PBE run on face-centered cubic silver finished: a = 4.147 Å, D_calc = 10.04 g/cm3, mean nearest-neighbour (NN) spacing = 2.933 Å, mean Ag–neighbor distance (12 nearest neighbors) = 2.933 Å; vs lab value: a = 4.078 Å (fcc, 293 K), density = 10.5 g/cm³ (pure)
PBE run on TiNiSi2 in P4/mmm, #123, iron-for-nickel substitution (FeNi), 1 in 8 finished: a = 3.804 Å, c = 3.549 Å, average distance from the impurity site to the 12 nearest atoms = 2.607 Å, relative change in mean atomic volume = -0.033 %
PBEsol run on TiNbSi4 in F222, #22 finished: a = 4.783 Å, length of lattice vector b = 8.256 Å, c = 8.567 Å, D_calc = 4.970 g/cm3, mean nearest-neighbour (NN) spacing = 2.533 Å, minimum nearest-neighbour distance = 2.517 Å
PBEsol run on Al2SeS, bismuth-for-sulfur substitution (BiS) in a sheet, 1 in 8 finished: a = 3.673 Å, length of lattice vector b = 6.265 Å, thickness between the outermost atoms = 5.691 Å, average distance from the impurity site to the 3 nearest atoms = 2.778 Å, areal strain based on area per atom = 1.012 %
r2SCAN run on Mo5B6 in Cmmm, V substituting for Mo (site 1 of 3), 20% V finished: a = 3.059 Å, length of lattice vector b = 22.12 Å, c = 3.128 Å, average distance from the impurity site to the 7 nearest atoms = 2.293 Å, relative change in mean atomic volume = -2.327 %
PBE run on Ga4P3As in R-3m, #166, selenium-for-arsenic substitution (SeAs), 1 in 4 finished: a = 7.885 Å, c = 19.54 Å, average distance from the impurity site to the 4 nearest atoms = 2.549 Å, relative change in mean atomic volume = 0.796 %
PBE run on Sb2FeGaO6 in R3, #146 finished: a = 5.652 Å, c = 14.51 Å
PBE+D3(BJ) run on Mo2Se3Te in P3m1, N substituting for Se (site 3 of 3), under -1.5% of biaxial strain in the (0001) plane, 1 in 12 finished: a = 3.281 Å, c = 13.01 Å, average distance from the impurity site to the 3 nearest atoms = 1.977 Å, relative change in mean atomic volume = -0.303 %
PBEsol run on YAuGe in P63mc, #186 finished: a = 4.419 Å, c = 7.206 Å, D_calc = 9.771 g/cm3, mean nearest-neighbour (NN) spacing = 2.731 Å, minimum nearest-neighbour distance = 2.619 Å; vs lab value: a = 4.41, c = 7.309 Å (diffraction)
r2SCAN run on HZO in P-4m2, #115, yttrium-for-hafnium substitution (YHf), 12.5% Y finished: a = 3.615 Å, c = 5.196 Å, average distance from the impurity site to the 4 nearest atoms = 2.247 Å, relative change in mean atomic volume = 1.054 %
PBEsol run on rutile hafnium oxide in P42/mnm, #136, nitrogen-for-oxygen substitution (NO), 12.5% N finished: a = 4.862 Å, c = 3.219 Å, average distance from the impurity site to the 3 nearest atoms = 2.145 Å, relative change in mean atomic volume = 1.610 %
LDA run on VPt2Si3 in Pmc21, #26 finished: a = 3.450 Å, length of lattice vector b = 9.006 Å, c = 5.376 Å
PBE run on B2 ScAg in Pm-3m finished: a = 3.439 Å, D_calc = 6.240 g/cm3, mean nearest-neighbour (NN) spacing = 2.978 Å, mean Sc–neighbor distance (8 nearest neighbors) = 2.978 Å; vs lab value: a = 3.412 Å (CsCl type, 298 K)
LDA run on Pd2SnGe in Pmn21 finished: a = 3.561 Å, length of lattice vector b = 6.108 Å, c = 6.253 Å, D_calc = 9.867 g/cm3, mean nearest-neighbour (NN) spacing = 2.546 Å, minimum nearest-neighbour distance = 2.481 Å
r2SCAN run on InAlS3 in P63/mmc, #194, tin-for-indium substitution (SnIn), 12.5% Sn finished: a = 3.947 Å, c = 15.35 Å, average distance from the impurity site to the 6 nearest atoms = 2.725 Å, relative change in mean atomic volume = 0.461 %
rVV10 run on MgSiTe3 in R3m, #160, aluminum-for-silicon substitution (AlSi), 1 in 7 finished: a = 3.991 Å, c = 31.03 Å, average distance from the impurity site to the 6 nearest atoms = 2.840 Å, relative change in mean atomic volume = 0.160 %
PBEsol run on In4PAs2Sb in R3m, #160 finished: a = 4.343 Å, c = 42.67 Å
PBE+D3(BJ) run on Bi2Sb2STe5 in Cm, #8, germanium-for-antimony substitution (GeSb) (site 1 of 2), 1 in 6 finished: a = 7.336 Å, length of lattice vector b = 4.217 Å, c = 19.82 Å, average distance from the impurity site to the 6 nearest atoms = 2.981 Å, relative change in mean atomic volume = -1.457 %
PBEsol run on RbW2O6 in Fm-3m, #225 finished: a = 7.762 Å
PBE+D3(BJ) run on HfNCl in Pmmn finished: a = 3.487 Å, length of lattice vector b = 4.143 Å, c = 8.002 Å, D_calc = 6.549 g/cm3, mean nearest-neighbour (NN) spacing = 2.285 Å, average layer-to-layer distance = 8.002 Å
PBE run on ZnS, (10-10) film, about 13 Å thick finished: a = 3.846 Å, length of lattice vector b = 6.307 Å, mean nearest-neighbour (NN) spacing = 2.311 Å, thickness between the outermost atoms = 11.43 Å
LDA run on scandium aluminate in R3c, #161, tin-for-aluminum substitution (SnAl), 1 in 8 finished: a = 5.105 Å, c = 13.12 Å, average distance from the impurity site to the 6 nearest atoms = 2.135 Å, relative change in mean atomic volume = 3.879 %
PBE run on TiNb in Cmmm finished: a = 3.271 Å, length of lattice vector b = 4.634 Å, c = 4.642 Å
PBE run on cubic cobalt diselenide in Pa-3, #205, tellurium-for-selenium substitution (TeSe), 6.25% Te finished: a = 5.879 Å, average distance from the impurity site to the 4 nearest atoms = 2.551 Å, relative change in mean atomic volume = 2.006 %
PBE run on fcc copper finished: a = 3.633 Å; vs lab value: a = 3.61 Å (fcc, 298 K)
PBE run on gallium(II) sulfide, sheet finished: a = 3.645 Å, length of lattice vector b = 6.311 Å, mean nearest-neighbour (NN) spacing = 2.372 Å, thickness between the outermost atoms = 4.669 Å, mean Ga–neighbor distance (4 nearest neighbors) = 2.399 Å
PBE+D3(BJ) run on Bi4Se5Te in C2/m, #12 finished: a = 19.29 Å, length of lattice vector b = 4.184 Å, c = 7.241 Å, D_calc = 7.781 g/cm3, mean nearest-neighbour (NN) spacing = 2.919 Å, β angle of the conventional unit cell = 97.22 deg
LDA run on Ga2Al2N3As in Cm, #8 finished: a = 12.30 Å, length of lattice vector b = 3.316 Å, c = 5.734 Å, β angle of the conventional unit cell = 116.6 deg
PBEsol run on wurtzite GaN in P63mc finished: a = 3.183 Å, c = 5.185 Å, D_calc = 6.113 g/cm3, mean nearest-neighbour (NN) spacing = 1.946 Å, mean Ga–neighbor distance (4 nearest neighbors) = 1.948 Å; vs lab value: a = 3.18, c = 5.17 Å (hexagonal, 300 K), density = 6.1 g/cm³ (hexagonal, 293 K)
PBE run on delafossite CuInO2 in R-3m finished: a = 3.360 Å, c = 17.52 Å, D_calc = 6.117 g/cm3, mean nearest-neighbour (NN) spacing = 1.942 Å, minimum nearest-neighbour distance = 1.852 Å; vs lab value: a = 3.292, c = 17.388 Å (delafossite)
r2SCAN run on SnSiO4 in C2221, Sb substituting for Sn, 1 in 4 finished: a = 7.523 Å, length of lattice vector b = 6.834 Å, c = 7.648 Å, average distance from the impurity site to the 4 nearest atoms = 1.975 Å, relative change in mean atomic volume = 1.671 %
r2SCAN run on GaAlAsSb in Pmm2, #25, silicon-for-arsenic substitution (SiAs), 1 in 8 finished: a = 4.177 Å, length of lattice vector b = 4.174 Å, c = 5.931 Å, average distance from the impurity site to the 4 nearest atoms = 2.440 Å, relative change in mean atomic volume = -0.167 %